Calculated properties

At the r²SCAN+rVV10 level, NbRuWTe6 (#8) shows a volume of 26.6 Å³/atom.
According to r²SCAN+rVV10, MgSnSiO5 (#58) has a volume of 12.8 Å³/atom.
According to r²SCAN+rVV10, La2NbO4 (I4/m) has a volume of 16.7 Å³/atom.
According to r2SCAN meta-GGA, YMo5 (#191) has a volume of 18.8 Å³/atom.
According to r²SCAN+rVV10, YCrNbO7 (#2) has a volume of 14.9 Å³/atom.
According to r²SCAN+rVV10, Sr3SnN (#221) has a volume of 28.3 Å³/atom.
According to r²SCAN+rVV10, Zn3Sb2P4 (#14) has a volume of 22.8 Å³/atom.
According to r²SCAN+rVV10, Mn2Sc2Se5 (C2/c) has a volume of 22.0 Å³/atom.
At the r2SCAN meta-GGA level, BaAlO2(O2) (P1) shows a volume of 15.6 Å³/atom.
At the r2SCAN meta-GGA level, LiMnGe (#216) shows a volume of 17.9 Å³/atom.
At the r2SCAN meta-GGA level, Co6Ir (#166) shows a volume of 11.6 Å³/atom.
According to r2SCAN meta-GGA, V4CrRh (#51) has a volume of 13.2 Å³/atom.
According to r2SCAN meta-GGA, Ti2Co3CuGa2 (Pn-3m) has a volume of 12.6 Å³/atom.
According to r²SCAN+U, TiTaO3 (#31) has a volume of 11.3 Å³/atom.
At the r2SCAN meta-GGA level, MgNb2N4 (#46) shows a volume of 12.4 Å³/atom.
According to r²SCAN+U, Cu2ZnMn(AsO4)2 (#11) has a volume of 12.0 Å³/atom.
At the r²SCAN+U level, Co2VO5 (#12) shows a volume of 12.5 Å³/atom.
At the r2SCAN meta-GGA level, LiHgPb2 (#123) shows a volume of 25.4 Å³/atom.
According to r2SCAN meta-GGA, Rh2PdAlSi2 (#62) has a volume of 14.4 Å³/atom.
At the r2SCAN meta-GGA level, Pb2TiO5 (#46) shows a volume of 13.7 Å³/atom.
At the r2SCAN meta-GGA level, CaCuNiTe3 (#40) shows a volume of 26.5 Å³/atom.
According to r²SCAN+rVV10, Zn3SnO5 (#51) has a volume of 11.9 Å³/atom.
According to r2SCAN meta-GGA, YN (P63/mmc) has a volume of 14.5 Å³/atom. Experiment gives YN (Fm-3m) a volume of 14.50 Å³/atom (diffraction).
At the r²SCAN+rVV10 level, Na2AuInAs2 (#11) shows a volume of 22.3 Å³/atom.
At the r2SCAN meta-GGA level, Pd2InF7 (#14) shows a volume of 12.9 Å³/atom.
According to r2SCAN meta-GGA, Cs2EuO2 (#164) has a volume of 29.5 Å³/atom.
According to r2SCAN meta-GGA, SrNbO2 (#2) has a volume of 15.7 Å³/atom.
According to r2SCAN meta-GGA, Pr8Ru4O19 (P-4) has a volume of 14.6 Å³/atom.
According to HSE06 hybrid DFT, V5Tc5O24 (#5) has a volume of 16.3 Å³/atom.
At the r2SCAN meta-GGA level, Ti2Nb3C (#2) shows a volume of 15.6 Å³/atom.
According to r2SCAN meta-GGA, FeInSn2 (#71) (non-spin-polarized) has a volume of 21.6 Å³/atom.
According to r2SCAN meta-GGA, SrV4N4 (#87) has a volume of 11.1 Å³/atom.